First-principles data

Within HISS+SOC, Ti4AuAg [Cmmm] is found to have an average volume per atom of 16.8 Å³ per atom.
PbSbTi₂Zr₂ [I4mm] was studied in vdW-DF3-opt1, where its calculated VBM–CBM gap equals 0.00 eV.
InGaSe2 [C2/c] was studied in GGA-PBEsol, where its average volume per atom equals 24.6 Å³ per atom.
Within r2SCAN+D4, F₂InLuO₂ [Pc] (remark: doubtful) is found to have a hole eff. mass (directional harmonic avg.) of 1.592 m₀ and a ΔH_mix relative to InOF (P21/c) and LuOF (P21/c) of 22.98 meV per atom.
Fe7Ni [Im-3m] was studied in PBEsol+DMFT, where its largest long-lived d-shell local moment in the paramagnetic state equals 2.076 μB and its max. d-shell μ_inst equals 2.503 μB.
CsLuSeTe [R3m] was studied in PBE0, where its calculated minimum direct band gap equals 3.264 eV.
Within DFT-LDA, As₂OSSe [P1] (remark: doubtful: it includes the strain energy of another functional's geometry) is found to have a formation energy of -0.49 eV/atom.
Ag₃S₄Ti [P-43m] (on the lattice of TiAg3Se4) was studied in r2SCAN meta-GGA, where its DOS within ~0.2 eV of E_F equals 0.609 states/eV per atom.
Within GGA-PBEsol, ordered Sn₀.₃Si₀.₇ [I-4m2] (-1.5% biaxial strain in the (001) plane, other dimensions held) is found to have a DOS within ~0.2 eV of E_F of 0.167 states/eV per atom, a strain-induced change in total energy of 5.748 meV per atom and an average in-plane normal stress (+ tensile, − compressive) of -2.600 GPa.
Within optB88-vdW, In3Al3As5Sb [Cm] (remark: doubtful: it includes the strain energy of another functional's geometry) is found to have a formation energy of -0.34 eV/atom.
ordered Ga₀.₃₇₅Al₀.₆₂₅As [R3m] was studied in r2SCAN meta-GGA (remark: without LO-TO splitting), where its highest phonon wavenumber at q = 0 (without LO–TO splitting) equals 390 cm⁻¹.
CoGa₅LaNi [Imm2] was studied in r2SCAN meta-GGA, where its formation energy equals -0.50 eV/atom.
Within r2SCAN+D3(BJ), tetradymite-type Bi₂SeTe₂ (-3% uniaxial strain along [1-100]) is found to have an average volume per atom of 32.6 Å³ per atom.
Within r2SCAN meta-GGA, Ag₂CaGeS₄ [I222] is found to have a lowest ω_opt(Γ) (< 0 if imaginary) of 51.85 cm⁻¹.
Zr2AgGa [Pmm2] was studied in GGA-PBEsol, where its formation energy equals -0.32 eV/atom.
Within GGA-PBEsol, Na2Ge2O5 [C2/m] (remark: without LO-TO splitting) is found to have a highest phonon wavenumber at q = 0 (without LO–TO splitting) of 852 cm⁻¹.
Cr2MoVN4 [P3m1] (+2.4% biaxial strain in the (0001) plane, other dimensions held) was studied in r2SCAN meta-GGA, where its lowest ω_opt(Γ) (< 0 if imaginary) equals 148.3 cm⁻¹.
Se₅Sn₂TeZr [Cm] was studied in r2SCAN+rVV10, where its DOS within ~0.4 eV of E_F equals 0.179 states/eV per atom.
CaHfN2 [I41/amd] was studied in PET-OMat-S (machine-learned potential), where its average volume per atom equals 13.0 Å³ per atom.
Within r2SCAN meta-GGA, Al₆InN₇ [R3m] is found to have an average volume per atom of 11.1 Å³ per atom.
Within mBJ, CSe [Pnma] (at 0.5 GPa) is found to have a calculated minimum direct band gap of 2.916 eV.
NiPtSb₂Sc₂ [P-4m2] was studied in GGA-PBEsol, where its Hill shear modulus equals 63.32 GPa, its aggregate Young's modulus Y (VRH) equals 161.4 GPa, its highest Gamma-point phonon wavenumber of the calculated cell equals 273.0 cm⁻¹, its ΔH_mix relative to ScPtSb (F-43m) and ScNiSb (F-43m) equals 14.47 meV per atom, its isotropic Poisson ratio (VRH) equals 0.275 and its polycrystalline P-wave velocity equals 4.973 km s⁻¹.
Al₂GaInN₄ [P-42m] was studied in PBEsol on HSE06 bands + spin-orbit coupling, where its electron mobility averaged over all directions at 300 K equals 1045 cm²/(V s), its electron mobility (⊥ c, 300 K) equals 1078 cm²/(V s), its mobility of electrons parallel to the c axis at T = 300 K equals 978.4 cm²/(V s), its mean electron mobility in the plane of strain at 300 K equals 1078 cm²/(V s), its electron mobility μ_e normal to the strain plane at 300 K equals 978.4 cm²/(V s) and its μ_p at 300 K (isotropic average) equals 47.26 cm²/(V s).
RhSn₂ [Fm-3m] was studied in r2SCAN meta-GGA, where its average volume per atom equals 21.3 Å³ per atom. Experiment gives RhSn2 (I4/mcm) a volume of 19.37 Å³/atom (diffraction).
Within GGA-PBEsol, AuCdGaLa [F-43m] is found to have an isotropic Poisson ratio (VRH) of 0.377, a polycrystalline P-wave velocity of 3.289 km s⁻¹, a polycrystalline transverse sound velocity of 1.462 km s⁻¹ and a θ_D from the mean sound velocity of 175.7 K.
Within r2SCAN0, MnO [Cmc2₁] (-1% biaxial strain in the (001) plane) is found to have a maximum local spin moment of 4.258 μB, a strain-induced change in total energy of 1.178 meV per atom and an average in-plane normal stress (+ tensile, − compressive) of -1.455 GPa. When unstrained MnO (Fm-3m) is measured, the ordered moment is 4.58 μB (for Mn).
Al₅NP₄ [R3m] was studied in GGA-PBEsol (remark: doubtful), where its static k value equals 13.6.
ordered Ge₀.₅Si₂.₅C [Amm2] (at 4.5 GPa) was studied in WC, where its calculated VBM–CBM gap equals 0.00 eV.
AlBGa₃N₅ [R3m] was studied in TASK, where its calculated minimum direct band gap equals 3.495 eV.
Cu3AlNi2O6 [C2/m] was studied in PET-OMat-S (machine-learned potential), where its bulk elastic modulus equals 140 GPa.
double perovskite Ba₂LuO₆Sb was studied in GGA-PBEsol, where its average electronic part of the relative permittivity equals 4.433, its polarization-averaged long-wavelength refractive index equals 2.105, its birefringence n_∥ − n_⊥ relative to the optic axis equals 0.000 and its lowest ω_opt(Γ) (< 0 if imaginary) equals -32.84 cm⁻¹.
Al₃Ga₂InSb₆ [P3m1] (+1% biaxial strain in the (11-20) plane) was studied in r2SCAN meta-GGA, where its average volume per atom equals 30.6 Å³ per atom.